Simulation summary

Formula & Space group & Case & Functional & Remark & Result & measured \\
\hline
HfZr₃WC₅ & R3m & neutral C vacancy defect (site 4 of 5), 30-atom supercell, elemental reference states & PET-MAD-S 1.6 (machine-learned potential) & - & ΔEf -0.02 eV & - \\
CaMn₂Bi₂ & P2₁/m & - & PBEsol+SOC & not the ground state & DOS within ~0.2 eV of EF 0.698 states/eV per atom; largest atomic spin magnetic moment 3.409 μ_B; maximum absolute local orbital moment 0.070 μ_B & CaMn2Bi2 (trigonal CaAl2Si2-type, P-3m1): ordered moment = 3.85 μB (for Mn, neutron diffraction) \\
Fe₃ZnAl₄ & P4/mmm & Hg at the Zn position, 1 in every 4 substituted & r²SCAN & doubtful & a-axis length 4.054 Å; c-axis length 6.349 Å; average distance from the dopant site to its 14 nearest neighbors 2.857 Å; relative change in volume per atom 1.819 % & - \\
MgCu₂SiS₃Se & Cm & Te at the S position (site 2 of 2), 1 in every 12 substituted & PBEsol & - & substitutional energy 1.35 eV & - \\
InGaSSe & Pmn2₁ & - & PBEsol & - & E_f -0.51 eV per atom & - \\
In2Ga2AsSb3 & Pm & P substituting for Sb (site 3 of 3), 1 in 12 & r2SCAN+D3(BJ) & doubtful: it includes the strain energy of another functional's geometry & substitutional energy -0.39 eV & - \\
MgC2 & P42/mnm & - & LDA & - & computed width of the largest electronic gap close to EF 2.464 eV; computed gap between the highest occupied and lowest unoccupied levels 2.464 eV & - \\
YAuIn & P31m & neutral antisite Au on the Y sublattice, calculated in a cell of 27 atoms & r²SCAN & - & DOS within ~0.4 eV of EF 0.434 states/eV per atom & - \\
HfZrPtTe₆ & P3m1 & neutral Te vacancy defect (site 2 of 6), 36-atom supercell, elemental reference states & HSE06+D3(BJ) & doubtful: it includes the strain energy of another functional's geometry & ΔEf 3.95 eV & - \\
BaAu₃Ga₂ & P6/mmm & - & r²SCAN & - & DOS within ~0.4 eV of EF 0.419 states/eV per atom & - \\
Y2AlGaO6 & P21/c & - & SCAN0 & - & computed band gap 8.11 eV & - \\
tetragonal perovskite strontium hafnate & - & Te at the Hf position, 12.5% Te substitution & PBEsol & doubtful: the cell's symmetry or starting geometry may have kept it from a lower structure & computed width of the largest electronic gap close to EF 2.291 eV; computed gap between the highest occupied and lowest unoccupied levels 2.291 eV & undoped SrHfO3 (cubic perovskite, Pm-3m): band gap = 6.1 eV \\
TiCoGa₂ & Cmcm & (001)-oriented surface, t_film = 9.2 Å & PBEsol & - & work function φ 4.31 eV & - \\
Mo₃Ni₂N & P4₁32 & neutral Mo vacancy defect, calculated in a cell of 24 atoms & r2SCAN+rVV10 & - & DOS within ~0.4 eV of EF 0.757 states/eV per atom & - \\
Ca₂Fe₂Ge₂N & C2/m & (010)-oriented surface, t_film = 3.9 Å & PBEsol+DMFT & - & highest long-lived on-site d-electron moment in the paramagnetic (PM) phase 0.797 μ_B; maximum instantaneous local moment of a d shell 1.945 μ_B; quasi-particle mass in units of the bare band mass 1.791 & - \\
LaY₅As₃P₃ & Cm & - & r²SCAN & - & average distance from As to its 6 nearest neighbors 2.927 Å; average distance from P to its 6 nearest neighbors 2.894 Å & - \\
δ-tungsten carbide & - & Mn at the W position, 1 in every 18 substituted & r²SCAN & - & DOS within ~0.4 eV of EF 0.138 states/eV per atom & - \\
Pt₃Cu₂ & R3̄m & - & PBEsol & - & bulk modulus 241 GPa & - \\
MgRh2 & Fd-3m & - & WC & - & DOS within ~0.4 eV of EF 1.059 states/eV per atom & - \\
Pt₃In & C2/m & neutral Pt vacancy defect (site 3 of 3), 32-atom supercell, Pt-rich conditions & HSE06 & doubtful: it includes the strain energy of another functional's geometry & ΔEf 1.00 eV & - \\
Ba₂SnGeO₆ & P2₁ & - & LDA & doubtful: it includes the strain energy of another functional's geometry & mixing energy relative to BaGeO₃ and BaSnO₃ in the P212121 structure 6.651 meV/atom & - \\
TiPd & P2₁/m & - & PBEsol & - & E_f -0.57 eV per atom & - \\
Ti₄Fe & I4/m & (100)-oriented surface, t_film = 7.1 Å & r²SCAN & - & E_surf 2.41 J m-2 & - \\
CaCo₂BP & I4mm & (100)-oriented surface, t_film = 3.6 Å & PBEsol & - & DOS within ~0.2 eV of EF 1.092 states/eV per atom & - \\